Q: What does r2SCAN meta-GGA give for ordered ZrSi₀.₅Ge₁.₅ in Amm2?
A: The calculated band gap is 0.00 eV.

Q: What does DFT-LDA give for ScTiCuAl3 in P-6m2 (2 + 2 superlattice)?
A: The calculated band gap is 0.00 eV.

Task: estimate the HSE06 hybrid DFT result for La₂FeRuGe₂ in P4̄m2 (SL with (m, n) = (1, 1)).
Answer: calculated band gap 0.00 eV

Q: What does MVS give for a sheet of Ni2AsSe2 (two layers, turned 180°, Se over As)?
A: The calculated band gap is 0.00 eV.

Q: What does DFT-LDA give for Mn₂CoNiSi₂ in Pmc2₁ (SL with (m, n) = (1, 1))?
A: The calculated band gap is 0.00 eV.

Task: estimate the HSE06 hybrid DFT result for CaMgPb2P4 in P2221 (2 + 2 superlattice).
Answer: calculated band gap 1.20 eV

Task: estimate the TASK result for TaP in I41md.
Answer: calculated band gap 0.00 eV
Experiment gives it a band gap of 0 eV (metallic, no gap).

Q: What does HSE06 hybrid DFT give for FeCo2Zn in Fm-3m?
A: The calculated band gap is 0.00 eV.